First-principles data

Task: estimate the DFT-r2SCAN result for Ca$_{2}$Cd$_{3}$Cu$_{2}$ in C2/m (-1.6% biaxial strain in the (001) plane).
Answer: length of lattice vector a 10.09 Å, length of lattice vector b 4.289 Å, c-axis length 7.560 Å, density ρ 6.040 g cm⁻³, mean nearest-neighbour (NN) spacing 2.767 Å and min. Cd–1NN distance 2.677 Å

Q: What does BEEF-vdW give for Zr2IrCo in R-3m (+2.25% shear strain between [110] and [001])?
A: The average DOS within approximately ±0.4 eV of the Fermi level is 0.721 states/eV per atom and the largest on-site spin moment is 1.207 μB.

Q: What does PET-OMat-S+D3(BJ) (machine-learned potential) give for C$_{2}$H$_{4}$N$_{2}$S$_{2}$ in P2$_{1}$/c (remark: without LO-TO splitting)?
A: The maximum zone-center phonon frequency (no LO-TO splitting) is 3064 cm-1.

Q: What does DFT-HSE06 give for CaFeOS in P2$_{1}$ (on the lattice of CaFeOSe)?
A: The largest on-site spin moment is 3.562 μB.

Q: What does PET-OMAD-S (machine-learned potential) give for Al$_{2}$TaC$_{2}$ in Immm (remark: without LO-TO splitting)?
A: The maximum zone-center phonon frequency (no LO-TO splitting) is 696 cm-1.

Q: What does WC give for CsCrTe$_{2}$ in R3m?
A: The cell volume per atom is 31 Å³/atom.

Task: estimate the mBEEF result for bromoform (CHBr$_{3}$) in P6$_{3}$.
Answer: theoretical lowest direct bandgap 4.567 eV

Task: estimate the DFT-PBEsol result for ordered Cu$_{2}$Sn$_{0.5}$Ge$_{0.5}$Te$_{3}$ in Cm.
Answer: average DOS within approximately ±0.4 eV of the Fermi level 0.238 states/eV per atom

Q: What does PET-OMAD-S (machine-learned potential) give for ordered Cd$_{2}$SnS$_{1.5}$Te$_{1.5}$ in P3m1?
A: The lowest zone-center optical phonon frequency (negative if imaginary) is 30.67 cm-1.

Q: What does HSE06+BSE give for CCl$_{3}$F$_{3}$Si in C2/m?
A: The binding energy of the lowest Q = 0 exciton is 2.800 eV, the photon energy of the first optically allowed exciton resonance is 5.379 eV and the n at 589 nm including e–h interaction is 1.642.

Q: What does PET-MAD-S 1.6 (machine-learned potential) give for La2AuCu in Pmc21 (remark: doubtful: it relaxed to a cell whose proportions differ from the given one's by over 8%)?
A: The lowest zone-center optical phonon frequency (negative if imaginary) is 47.95 cm-1.

Q: What does DFT-PBEsol give for MgHgZnS$_{3}$ in P3m1?
A: The reciprocal of the direction-averaged inverse hole effective mass is 0.346 m_e, the shear modulus (VRH average) is 20.04 GPa, the E$_{VRH}$ is 54.42 GPa, the single-crystal elastic constant C11 is 95.36 GPa and the single-crystal elastic constant C12 is 50.18 GPa.

Task: estimate the DFT-HSE06 result for Mn$_{2}$Ni$_{4}$PtPd in Pmmm (remark: doubtful: it relaxed to a cell whose proportions differ from the given one's by over 8%).
Answer: theoretical energy band gap 0.0 eV

Task: estimate the revTPSS result for ZrNb3Ru in R3m.
Answer: theoretical energy band gap 0.0 eV

Task: estimate the DFT-PBEsol result for Sc$_{2}$In$_{2}$Al$_{3}$N$_{7}$ in Cm (-2.4% uniaxial strain along [010]).
Answer: reciprocal of the direction-averaged inverse hole effective mass 1.111 m_e, strain energy 5.177 meV atom⁻¹ and tension-positive uniaxial stress -6.683 GPa

Q: What does DFT-HSE06 give for HgCN$_{2}$ in P2$_{1}$/c (-0.5% biaxial strain in the (001) plane)?
A: The theoretical lowest direct bandgap is 3.255 eV and the 50th-percentile optical transition energy is 7.774 eV.

Q: What does DFT-HSE06 give for NaLaZr$_{2}$O$_{6}$ in R3 (-0.75% uniaxial strain along [1-100])?
A: The length of lattice vector a is 5.707 Å, the c-axis length is 14.28 Å, the density ρ is 5.418 g cm⁻³, the mean nearest-neighbour (NN) spacing is 2.128 Å, the min. Zr–1NN distance is 2.043 Å and the largest Zr–ligand distance in the first coordination shell is 2.153 Å.

Task: estimate the vdW-DF-cx result for LiIr$_{2}$AgO$_{6}$ in R3 (+2% uniaxial strain along [11-20], other dimensions held).
Answer: average DOS within approximately ±0.2 eV of the Fermi level 0.654 states/eV per atom

Q: What does rev-vdW-DF2 give for RuCoCuAl in P4mm (+4.5% shear strain between [001] and [110])?
A: The magnetic moment is 0.4 Bohr magnetons per atom.

Task: estimate the DFT-r2SCAN result for TiVMo2O6 in R3 (+2% uniaxial strain along [0001]).
Answer: length of lattice vector a 4.855 Å, c-axis length 15.45 Å, density ρ 6.109 g cm⁻³, mean nearest-neighbour (NN) spacing 2.007 Å, min. Ti–1NN distance 1.972 Å and largest Ti–ligand distance in the first coordination shell 2.110 Å

Task: estimate the DFT-r2SCAN result for MgVO$_{3}$ in R-3 (spins alternating (10-10) planes).
Answer: largest on-site spin moment 0.778 μB and energy relative to the solution obtained from ferromagnetic initial spins -101.0 meV per V atom

Q: What does HSE03 give for WPd$_{3}$Cu$_{2}$ in P4/mmm (-2% biaxial strain in the (001) plane)?
A: The theoretical energy band gap is 0.0 eV.

Q: What does DFT-PBEsol give for MgHf2B6 in P6/mmm (on the lattice of MgTi2B6)?
A: The average DOS within approximately ±0.2 eV of the Fermi level is 0.141 states/eV per atom, the shear modulus (VRH average) is 277.7 GPa, the E$_{VRH}$ is 653.4 GPa, the single-crystal elastic constant C11 is 721.0 GPa, the single-crystal elastic constant C12 is 135.5 GPa and the single-crystal elastic constant C13 is 176.8 GPa.

Q: What does SevenNet-0+D3(BJ) (machine-learned potential) give for Ag$_{2}$MnSO$_{6}$ in R3?
A: The lowest zone-center optical phonon frequency (negative if imaginary) is 92.63 cm-1.

Q: What does DFT (LDA) give for SrRuO$_{3}$ in P6$_{3}$mc (at 20 GPa)?
A: The theoretical energy band gap is 0.0 eV.
As measured, SrRuO3 (phase not stated) at ambient pressure has a band gap of 0 eV (metallic, no gap).

Q: What does PET-MAD-S 1.6 (machine-learned potential) give for Cr$_{5}$B$_{3}$ in I4/mcm (+0.75% biaxial strain in the (001) plane)?
A: The cell volume per atom is 9 Å³/atom.
In experiments on unstrained Cr5B3 (I4/mcm), the volume is 9.18 Å³/atom (diffraction).

Q: What does DFT-r2SCAN give for Hf8NiPd in P4/mmm?
A: The cell volume per atom is 20 Å³/atom.

Q: What does HSE06+D3 give for C$_{6}$H$_{14}$O$_{5}$ in C2 (at 3 GPa)?
A: The theoretical lowest direct bandgap is 7.977 eV and the reciprocal of the direction-averaged inverse hole effective mass is 1.847 m_e.

Q: What does DFT-r2SCAN give for WTi$_{4}$ in C2/m?
A: The formation energy is 0.0 eV/atom.

Task: estimate the DFT-HSE06 result for CsCuAs in C2/m (-1.5% biaxial strain in the (100) plane, other dimensions held).
Answer: average DOS within approximately ±0.2 eV of the Fermi level 0.279 states/eV per atom

Q: What does DFT-r2SCAN give for TiBi$_{2}$ScO$_{6}$ in R3 (on the lattice of TiBi2FeO6)?
A: The shear modulus (VRH average) is 19.98 GPa, the E$_{VRH}$ is 56.99 GPa, the single-crystal elastic constant C11 is 201.3 GPa, the single-crystal elastic constant C12 is 184.6 GPa, the single-crystal elastic constant C13 is 90.66 GPa and the single-crystal elastic constant C33 is 125.4 GPa.

Q: What does DFT-PBEsol give for ZrPd$_{5}$Ga in P4/mmm (+2% uniaxial strain along [001])?
A: The average DOS within approximately ±0.2 eV of the Fermi level is 0.185 states/eV per atom, the strain energy is 2.259 meV atom⁻¹ and the tension-positive uniaxial stress is 2.367 GPa.